* S4 Sc4 Se1 [Cm]: r2SCAN+rVV10, for its lowest face surface energy 0.69 J m⁻², electron work function 4.27 eV
* Al4 Ga11 P16 Y1 [I4̄2m], spin polarization neglected: r2SCANh mass density 3.63 g/cm3
* Fe2 Hf1 Mo6 O24 Tl2 [P1̄]: r2SCAN+U shear modulus G 16 GPa, Young modulus 38 GPa
* Cu1 O7 Se2 V1 [P2₁/c]: r2SCAN+U+rVV10 cell volume per atom 13 Å³/atom; vs experiment: volume 13.36 Å³/atom (diffraction)